Simulation summary

Task: estimate the DFT-PBEsol result for molybdenum ruthenium silicide (MoRuSi) (F-43m, No. 216) (on the lattice of MoCoSi).
Answer: density of states within about 0.2 eV of the Fermi energy 0.160 states/eV per atom, Fermi velocity averaged over the Fermi surface 4.522 10⁵ m/s, VRH shear modulus G 92.76 GPa, VRH Young's modulus 258.4 GPa, second-order elastic constant C11 494.0 GPa and second-order elastic constant C12 357.0 GPa

Q: What does DFT-PBEsol give for zirconium titanium palladium silicide (ZrTi2PdSi4) (Pm, No. 6) (+1% biaxial strain in the (010) plane)?
A: The lattice parameter a is 5.111 Å, the lattice parameter b is 3.677 Å, the lattice parameter c is 6.559 Å, the mass per unit volume is 5.469 g/cm3, the mean nearest-neighbour (NN) spacing is 2.495 Å and the smallest first-neighbour distance of palladium is 2.455 Å.

Task: estimate the DFT-PBE result for Mg (Im-3m).
Answer: mass per unit volume 1.768 g/cm3, mean nearest-neighbour (NN) spacing 3.095 Å, lattice parameter a 3.574 Å and shortest Mg–X distance (X any atom) 3.095 Å
As measured, Mg (P63/mmc) has a density of 1.738 g/cm³ (at STP).

Task: estimate the DFT-r2SCAN result for NbAlPbLaO6 (F-43m, No. 216) (-4.5% biaxial strain in the (001) plane).
Answer: density of states within about 0.2 eV of the Fermi energy 0.434 states/eV per atom, strain energy per atom 54.02 meV per atom and mean biaxial stress (tension positive) -18.11 GPa

Task: estimate the DFT-HSE06 result for a sheet of HfS2 (+1.5% biaxial strain in its plane).
Answer: electron affinity χ 4.80 eV

Q: What does DFT-PBEsol give for ordered Sn1.5Si1.5N4 (Pm, No. 6)?
A: The average electron effective mass is 0.29 mₑ.

Q: What does DFT-PBE give for scandium gallium aluminum nitride (ScGa2AlN4) (Pm, No. 6)?
A: The average electron effective mass is 0.27 mₑ.

Task: estimate the DFT-PBEsol result for Co (Fm-3m, No. 225) (spins alternating (001) planes).
Answer: mass per unit volume 9.949 g/cm3 and mean nearest-neighbour (NN) spacing 2.405 Å
Experiment gives Co (fcc, Fm-3m) a density of 8.8 g/cm³ (298 K).

Task: estimate the PBE+D3(BJ) result for SbTaSe4 (P-6m2) (-3% biaxial strain in the (0001) plane).
Answer: density of states within about 0.2 eV of the Fermi energy 0.642 states/eV per atom, strain energy per atom 22.32 meV per atom and mean biaxial stress (tension positive) -5.157 GPa

Task: estimate the rev-vdW-DF2 result for tantalum niobium telluride (Ta2NbTe6) (Cm, No. 8) (+1.5% biaxial strain in the (100) plane, other dimensions held).
Answer: computed E_gap 0.00 eV

Task: estimate the DFT-r2SCAN result for Sc2AlIn3N6 (C2/m).
Answer: lattice parameter a 5.547 Å, lattice parameter b 9.633 Å, lattice parameter c 5.510 Å, mass per unit volume 6.525 g/cm3, mean nearest-neighbour (NN) spacing 2.184 Å and angle between the a and c axes of the conventional cell 109.5 degrees

Q: What does DFT-PBE give for Ga2EuS2Se2 (Pm, No. 6)?
A: The heat of formation is -1.07 eV per atom.

Task: estimate the B3LYP result for ordered Cd0.2Zn0.8Te (I-4m2, No. 119).
Answer: computed E_g^dir 1.923 eV

Task: estimate the PBE0 result for Ca2ZrTiO6 (P4/mmm) (on the lattice of Pb2ZrTiO6).
Answer: computed E_gap 4.64 eV

Q: What does DFT-r2SCAN give for HfSi5C6 (P3m1, No. 156)?
A: The directional harmonic mean hole mass ⟨1/m_h*⟩⁻¹ is 0.746 mₑ.

Q: What does DFT-PBEsol give for MnFe3Co4 (Cm)?
A: The heat of formation is 0.06 eV per atom.

Task: estimate the DFT-r2SCAN result for molybdenum nitride (Mo2N) (I41/amd, No. 141) (+2% biaxial strain in the (001) plane, other dimensions held).
Answer: density of states within about 0.2 eV of the Fermi energy 0.683 states/eV per atom, strain energy per atom 20.86 meV per atom and mean biaxial stress (tension positive) 13.45 GPa

Task: estimate the RPBE result for copper indium aluminum oxide (Cu2InAlO4) (P-3m1, No. 164) (+1.6% biaxial strain in the (0001) plane) (remark: doubtful).
Answer: directional harmonic mean hole mass ⟨1/m_h*⟩⁻¹ 3.175 mₑ

Task: estimate the DFT-PBEsol result for a nanosheet of tantalum tungsten sulfide (TaWS4) (-1.5% biaxial strain in its plane).
Answer: E_vac − E_F 5.83 eV

Task: estimate the SevenNet-l3i5 (machine-learned potential) result for intermetallic Fe3Co10Pd (P3m1, No. 156).
Answer: volume per atom 10.8 Å³/atom

Task: estimate the rVV10 result for KAl2Ga (F-43m).
Answer: volume per atom 22.7 Å³/atom

Q: What does DFT-PBEsol give for intermetallic FePt (Pm-3m, No. 221) (remark: not the ground state)?
A: The heat of formation is 0.00 eV per atom.
As measured, FePt (P4/mmm) has a formation enthalpy of -46 kJ/mol (high-temperature direct synthesis calorimetry).

Task: estimate the DFT-PBE result for Al2In4N3P3 (Cm, No. 8).
Answer: lattice parameter a 6.475 Å, lattice parameter b 11.22 Å, lattice parameter c 6.218 Å, mass per unit volume 4.766 g/cm3, mean nearest-neighbour (NN) spacing 2.143 Å and angle between the a and c axes of the conventional cell 90.09 degrees

Task: estimate the DFT (LDA) result for potassium sodium sulfide (KNa5S6) (Amm2, No. 38).
Answer: lattice parameter a 5.214 Å, lattice parameter b 13.17 Å, lattice parameter c 7.690 Å, mass per unit volume 2.178 g/cm3 and mean nearest-neighbour (NN) spacing 2.484 Å

Q: What does DFT-r2SCAN give for Hg3GaN (Pm-3m)?
A: The volume per atom is 21.7 Å³/atom.

Q: What does PBE+U give for nickel silver fluoride (Ni5AgF12) (Cmmm, No. 65)?
A: The maximum spin magnetic moment on a single atom is 1.840 μ_B.

Task: estimate the PBE0 result for Pb2ZrTiO6 (Pmm2).
Answer: computed E_g^dir 4.341 eV

Q: What does DFT-PBE give for Ga2AlSb3 (Imm2) (+2% uniaxial strain along [100])?
A: The lowest zone-center optical phonon frequency (negative if imaginary) is 54.00 cm^-1.

Q: What does DFT-PBEsol give for L12 PtNi3?
A: The volume per atom is 11.7 Å³/atom.

Q: What does DFT-PBEsol give for InGa2SbBi2 (P3m1, No. 156)?
A: The volume per atom is 32.7 Å³/atom.

Q: What does WC give for intermetallic Co5Cu (P-3m1, No. 164) (-1.6% biaxial strain in the (0001) plane)?
A: The density of states within about 0.2 eV of the Fermi energy is 1.041 states/eV per atom, the spin polarisation in the vicinity of the Fermi level is -68.26 % and the maximum spin magnetic moment on a single atom is 1.682 μ_B.

Q: What does rev-vdW-DF2 give for Ga5In3Se6S2 (P3m1, No. 156) (+2% biaxial strain in the (0001) plane)?
A: The volume per atom is 26.7 Å³/atom.